Computed values

With r²SCAN, we obtain for In₂BNP₂ (Cm) (uniaxial strain ∥ [001]: -1.5%) a d_max from In to its first coordination shell of 2.213 Å and a mean transverse normal strain of 0.522 %. With rVV10, we obtain for MnS2 (R-3m) (+1.2% biaxial strain in the (0001) plane) a calculated band-gap energy of 0.00 eV. Experiment gives unstrained MnS2 (Pa-3) a band gap of 2.0 eV (approximate value quoted from Zhou et al.). With GGA-PBEsol, we obtain for orthorhombic PtSi (Pnma) (uniaxial strain ∥ [001]: +1%) an average DOS within approximately ±0.2 eV of the Fermi level of 0.242 states/eV per atom, a strain energy per atom of 0.999 meV/atom and a tension-positive uniaxial stress of 1.996 GPa. Calculations on CaLaPdZn₂ (Imm2) (biaxially strained by +1.2% in the (100) plane) with MGGAC yield an average DOS within approximately ±0.2 eV of the Fermi level of 0.697 states/eV per atom.